| Compound | Space group | Case | experiment | Method | Remark | Result |
|---|---|---|---|---|---|---|
| SnSb2Te4 | R-3m | sheet, 2 layers | - | rVV10 | - | EA 4.55 eV |
| BiVN2F2(010) surface | Cmmm | 11.3 Å slab | - | MACE-MPA-0 (machine-learned potential) | - | surface energy σ 0.11 J/m² |
| Ti2InC | P63/mmc | Mg substituting for In, 1 in 8 | - | GGA-PBEsol | - | energy of substitution 0.82 eV |
| CdHg4Te5 | I-4m2 | (100) surface, 9.4 Å film | - | GGA-PBE | - | ⟨dNN⟩ 2.814 Å; distance between the top and bottom atomic planes of the slab 7.592 Å; shortest interatomic distance 2.802 Å |
| tetragonal LiInO2(001) surface | - | 9.3 Å slab | - | GGA-PBEsol | - | surface energy σ 0.88 J/m² |
| ordered Mg0.25Zn0.75Te | P-43m | neutral interstitial H atom, 32-atom simulation cell | - | GGA-PBE | doubtful | total spin magnetic moment of the cell 0.498 Bohr magnetons; largest single-site spin moment (m_max) 0.122 Bohr magnetons |
| ordered K0.5Na0.5HSe | Pm | - | - | GGA-PBE | - | electron effective mass m* 0.32 m₀ |
| CoNi3Al4 | Im-3m | neutral Al vacancy, 32-atom cell, from the pure elements | - | r²SCAN | doubtful: it includes the strain energy of another functional's geometry | defect formation energy 2.78 eV |
| ordered In0.5Al0.5P0.5As0.5 | P3m1 | - | - | PET-OMat-S (machine-learned potential) | - | isotropic shear modulus μ (Hill approximation) 32.66 GPa; isotropic Young's modulus in the Voigt–Reuss–Hill (VRH) scheme 83.26 GPa; elastic stiffness constant C11 106.3 GPa; elastic stiffness constant C12 43.12 GPa; elastic stiffness constant C13 31.41 GPa; elastic stiffness constant C33 130.1 GPa |
| ordered W0.25Mo0.75Te2 | P-6m2 | Sb substitutional on Te (site 4 of 4), 4.17% Sb doping | - | rVV10 | - | lattice parameter along the a axis 3.604 Å; lattice constant c 28.24 Å; ⟨d⟩ from the doped site to its 3 NNs 2.780 Å; relative variation of the volume per atom -0.487 % |
| 2H-MoS2 | P63/mmc | +2.4% biaxial strain in the (0001) plane | - | PBE+D3(BJ) | - | theoretical widest DOS gap near the Fermi level EF 0.587 eV; theoretical E_LUMO − E_HOMO 0.587 eV |
| δ′-NbN(10-10) surface | - | 10.2 Å slab | NbN (phase not stated): work function 3.92 eV | GGA-PBEsol | - | work function 3.76 eV |
| Ba2CuO3 | Immm | - | - | GGA-PBEsol | - | V/N 16.7 Å3/atom |
| HgCd2S2Se(11-20) surface | P3m1 | 8.4 Å slab | - | PBE+D4 | - | surface energy σ 0.42 J/m² |
| α-Al2O3 | R-3c | - | formation enthalpy -1675.7 kJ/mol (rhombohedral, 298 K) | MACE-MPA-0 (machine-learned potential) | - | heat of formation -3.17 eV atom⁻¹ |
| ordered Sc0.25Ga0.25Al0.5N | Pm | neutral vacant N site (next to 1 Al, 1 Ga and 2 Sc), biaxial ε∥ = +3% in (010) ∥ {11-20}_hex of the parent lattice, cell size 32 atoms | - | GGA-PBE | - | total spin magnetic moment of the cell 1 Bohr magnetons; largest single-site spin moment (m_max) 0.125 Bohr magnetons |
| CdGa2Se4 | C2 | Si substituting for Ga (site 2 of 2), under +1.5% of biaxial strain in the (110) plane, 25% Si | - | GGA-PBE | - | lattice parameter along the a axis 8.262 Å; lattice parameter b 11.14 Å; lattice constant c 5.910 Å; ⟨d⟩ from the doped site to its 4 NNs 2.387 Å; relative variation of the volume per atom 0.421 % |
| TiIrO4 | Cmmm | Ru substituting for Ir, 1 in 4 | - | GGA-PBE | - | density of states within about 0.4 eV of the Fermi energy 0.426 states/eV per atom; spin polarisation in the vicinity of the Fermi level -5.80 %; total spin magnetic moment of the cell 0.663 Bohr magnetons; largest single-site spin moment (m_max) 0.862 Bohr magnetons |
| GaAl2P3 | P3m1 | neutral P on the Ga site, 24-atom simulation cell | - | HSE | - | theoretical widest DOS gap near the Fermi level EF 0.805 eV; theoretical E_LUMO − E_HOMO 0.000 eV |
| ReWMo2O12 | I4mm | - | - | GGA-PBEsol | - | density 5.706 g/cm^3; ⟨dNN⟩ 1.821 Å; lattice parameter along the a axis 7.517 Å; lattice constant c 7.767 Å; mean W–neighbor distance (5 nearest neighbors) 1.876 Å; mean Re–neighbor distance (5 nearest neighbors) 1.851 Å |
| YPtZn | I4mm | (110) surface, 7.5 Å film | - | GGA-PBEsol | - | density of states within about 0.2 eV of the Fermi energy 0.538 states/eV per atom |
| Zn2Ge2AsP3 | C2 | - | - | SevenNet-l3i5 (machine-learned potential) | - | vt (polycrystal) 2.553 km/s; Debye temperature derived from elastic moduli 307.4 K |
| WP2 | Cmc21 | - | volume 14.64 Å³/atom (diffraction) | PET-OMAD-S (machine-learned potential) | - | V/N 14.5 Å3/atom |
| Ta(111) surface | Im-3m | 6.6 Å slab | work function 4 eV (single crystal, (111) face, linear temperature fit extrapolated to 0 K, thermionic emission) | GGA-PBEsol | - | work function 3.86 eV |